compound; space group; case; experiment; functional; remark; result
A15 Nb₃Ga; -; -; volume 17.21 Å³/atom (diffraction); r2SCAN+SOC; -; volume 17.2 Å³/atom
hexagonal diamond silicon; No. 194; [11̄00], [112̄0] shear strain component = +0.75%; -; GFN1-xTB (tight binding); -; "energy relative to the unstrained cell 0.187 meV/atom; shear stress 0.366 GPa"
BeTe; F-43m; -; -; rSCAN; -; volume 22.6 Å³/atom
AlGaP2; P-4m2; -; -; MS2; -; energy of mixing from AlP and GaP in the F-43m structure 0.619 meV/atom
cubic ZrTi₃Ni₄Sn₄; No. 215; -; -; PBEsol; -; volume 17.3 Å³/atom
tetragonal B₂PSb; No. 115; at 2 gigapascals; -; LDA; -; electron effective mass 0.31 m_e
trigonal Zr₂TiC₃; No. 164; -; -; PET-OMat-S (machine-learned potential); -; formation energy -0.85 eV/atom
rhombohedral NiCu; No. 166; fixed PtCu cell; -; PBEsol; doubtful; "density of states within about 0.2 eV of the Fermi level 1.111 states/eV per atom; spin polarisation near the Fermi level -50.65 %"
rutile-type ruthenium dioxide; -; (001) in-plane biaxial strain of +2%; -; PBEsol; -; strain normal to the (001) plane -1.549 %
hexagonal ordered MoAs₀.₅P₀.₅; No. 187; -; -; PBEsol; -; formation energy -0.53 eV/atom
bcc molybdenum; -; -; resistivity 5 μΩ cm (bulk); PBEsol; -; resistivity at 300 K 5.3 μΩ cm
Hf3GeO8; Immm; -; -; PBEsol; -; "shear modulus (Hill average) 105.4 GPa; Young's modulus (Hill average) 273.3 GPa; highest zone-centre vibration of the computed cell 815.0 cm⁻¹; energy of mixing from GeO2 and HfO2 in the P42/mnm structure 51.41 meV/atom; Poisson's ratio (Hill average) 0.296; longitudinal speed of sound in a polycrystal 6.446 km/s"
trigonal VWCN; No. 156; -; -; r2SCAN; doubtful; resistivity at 300 K 25.8 μΩ cm
w-boron nitride; -; [11̄00], [0001] shear strain component = +4.5%; unstrained BN (h-BN, P63/mmc): band gap 5.97 eV (approximate); GFN1-xTB (tight binding); -; calculated band gap 9.26 eV
cubic ZrPtGe; No. 216; ε_[110] = -3%, uniaxial; -; PBEsol; -; bulk modulus 166 GPa
fcc iridium; No. 225; -; volume 14.15 Å³/atom (diffraction); r2SCAN; -; volume 14.2 Å³/atom